DFT results

MgZnSe2 (10-10) surface in P6_3mc, thickness t = 3.6 Å by GGA-PBE → surface energy 0.28 J/m²
Al4N3P in Amm2, neutral N vacancy (site 1 of 2), 32-atom supercell by LDA → density of states within about 0.4 eV of the Fermi level 0.126 states/eV per atom
Al7Mo in Pm-3 by r²SCAN → density of states within about 0.4 eV of the Fermi level 0.289 states/eV per atom
YAuSn, (10-10) film, about 8 Å thick by GGA-PBE → lattice constant a 4.705 Å, lattice constant b 7.465 Å, mean distance to the nearest neighbour 2.879 Å, height between the outermost atoms 7.048 Å
HfPtSi (010) surface in Pnma, thickness t = 7.7 Å by PET-OMat-S (machine-learned potential) → surface energy 2.13 J/m²
Heusler LiPd2Ge in Fm-3m, Au substituting for Pd, 1 in 16 by r2SCAN+rVV10 (remark: doubtful: it includes the strain energy of another functional's geometry) → substitution energy 0.76 eV
B2AsSb (11-20) surface in R3m, thickness t = 3.5 Å by LDA → electron affinity 4.36 eV
ScInGa2O6 in R3 by GGA-PBEsol → volume 10.8 Å³ per atom
Na2CoGaO4 in C2/m by GGA-PBEsol → calculated smallest direct gap 1.097 eV
ε-cobalt monosilicide (001) surface, thickness t = 8.8 Å by GGA-PBEsol → mean distance to the nearest neighbour 2.294 Å, distance between the film's outermost nuclei 7.308 Å, shortest distance between two atoms 2.270 Å
manganese aluminum germanide, (100)-oriented film, around 10 angstroms thick, outermost manganese swapped out for iron by vdW-DF2 → density of states within about 0.2 eV of the Fermi level 0.516 states/eV per atom, spin polarisation near the Fermi level -16.12 %, largest spin moment on one atom 2.404 μB
rock-salt zirconium(IV) carbide (001) surface, thickness t = 18.7 Å by rVV10 → work function 4.25 eV [experiment: ZrC (Fm-3m): work function 3.8 eV]
InGaO3 in R32 by GGA-PBE → lattice constant a 5.345 Å, lattice constant c 14.12 Å
cubic silicon diphosphide, neutral Si vacancy, 24-atom supercell, P-rich conditions by vdW-DF-cx (remark: doubtful: it includes the strain energy of another functional's geometry) → formation energy 2.53 eV
Zn3CdSe4 in P-43m by r²SCAN (remark: doubtful: it includes the strain energy of another functional's geometry) → formation energy -0.80 eV per atom
PbCdTe2 in R-3m, Al replacing Cd, 14.3% Al substitution by r2SCAN+SOC → density of states within about 0.4 eV of the Fermi level 0.158 states/eV per atom
Sn3CuO4 in P4mm by rVV10 → lattice constant a 3.888 Å, lattice constant c 9.114 Å
In4PN3 in P-43m by PET-OMAD-S (machine-learned potential) → formation energy 0.06 eV per atom
Pb3SnO4 in Pmm2, 2D form, 1-layer slab by HSE06@PBE (remark: doubtful) → electron affinity 2.29 eV
hexagonal lanthanum sesquioxide (0001) surface in P-3m1, thickness t = 6.0 Å by GGA-PBEsol → ionization potential 5.62 eV
niobium(III) nitride in P-3m1, Cl replacing N, 1 out of 18 by r²SCAN → density of states within about 0.4 eV of the Fermi level 0.335 states/eV per atom
La3ScGe4Si4 in C222 by GGA-PBE → formation energy -0.56 eV per atom
MgZnO2 in R-3m, (10-10) surface, 5.3 Å film by GGA-PBE → calculated band gap 1.08 eV [experiment: MgZnO2 (alloy, P63mc): band gap 4.5 eV (film)]
Ta4HfNbC6 in Cmmm by PET-OMat-S (machine-learned potential) → bulk modulus 293 GPa
Hf2CN (10-10) surface in P-3m1, thickness t = 10.9 Å by LDA → calculated band gap 0.00 eV
Hf3ZrS6Se2 in Cm by HSE06@PBE → calculated widest gap near the Fermi level 1.277 eV, calculated gap between filled and empty levels 1.277 eV
strontium dihydride (311) surface in Fm-3m, thickness t = 10.6 Å by LDA → ionization potential 4.06 eV
Ti3AlC in Pm-3m, neutral C vacancy, 40-atom supercell by r²SCAN → density of states within about 0.4 eV of the Fermi level 0.700 states/eV per atom
GeSiO4 (001) surface in P-42_1m, thickness t = 5.6 Å by PET-OMat-S (machine-learned potential) → surface energy 0.75 J/m²
Ni2In3 (0001) surface in P-3m1, thickness t = 5.4 Å by GGA-PBEsol (remark: doubtful: it includes the strain energy of another functional's geometry) → surface energy 1.28 J/m²
Y2AsBr3 in P4/mmm, Se substituting for As, 1 in 4 by GGA-PBEsol → lattice constant a 5.668 Å, lattice constant c 5.520 Å, mean distance from the doped site to its 4 nearest neighbours 2.899 Å, change in volume per atom -0.080 %
beta-divanadium nitride, neutral N vacancy (site 1 of 2), 27-atom supercell by GGA-PBEsol → mean outward shift of the defect site's first shell of neighbours 0.002 Å, largest shift of a host atom 0.038 Å